* CrSi(001) surface (P2₁3), d_slab = 6.8 Å: r2SCAN meta-GGA (remark: doubtful) vacuum work function 4.41 eV; vs experiment: CrSi (P213): work function 3.47 eV (298 K)
* rutile-type SiO₂(101) surface, d_slab = 6.8 Å: HSE06@PBE E_vac − E_CBM 2.10 eV; vs experiment: SiO2 (phase not stated): electron affinity 0.9 eV
* alpha-Ga2O3 (R-3c), (0001) surface, 9.1 Å film: PET-MAD-S 1.6 (machine-learned potential) surface energy 1.21 J/m²
* ordered Al₀.₂₅Ga₀.₇₅As (Cm): HSE06@PBE theoretical VBM–CBM gap 1.49 eV; vs experiment: Al0.25Ga0.75As (alloy, F-43m): band gap 1.81 eV (film, 300 K, direct, reflectivity)
* CoRh(112̄0) surface (R3̄m), d_slab = 9.1 Å: DFT (PBEsol) surface energy 2.60 J/m²
* WMo2S3Se3, sheet: DFT (PBEsol) (remark: doubtful) ionization potential 5.67 eV
* SnGeSeTe(112̄0) surface (R3m), d_slab = 8.4 Å: DFT (PBE) (remark: doubtful: it includes the strain energy of another functional's geometry) surface energy 0.18 J/m²
* ZrSnSe4 (P2/m), Sb substituting for Se (next to 2 Sn and 1 Zr), 1 in 16: DFT-LDA (remark: doubtful: it includes the strain energy of another functional's geometry) ΔE_sub 1.22 eV
* CrO₃ (Ama2): r2SCAN+rVV10 cell volume per atom 13.7 A^3/atom; vs experiment: volume 14.71 Å³/atom (diffraction)
* ordered Sn₀.₅Ge₀.₂₅Si₀.₂₅ (R3̄m), Ga-for-Ge substitution (Ga_Ge), 12.5% Ga-doped: optB88-vdW mean density of states in a window of roughly ±0.4 eV centred on EF 0.150 states/eV per atom
* hexagonal-diamond Ge(0001) surface (P6₃/mmc), slab thickness 16.5 Å, H-passivated: rSCAN E_vac − E_CBM 4.04 eV
* AlCu (R-3m), (11-20) surface, 9.6 Å film: DFT (PBEsol) vacuum work function 4.36 eV